Benchmark for BaNi9P5 (P63/mmc)

Lattice constant a
- calculated, PBE: 6.511 Å
- expt.: 6.536 Å

Lattice constant c
- calculated, PBE: 10.88 Å
- expt.: 10.854 Å (single crystal, single-crystal X-ray diffraction)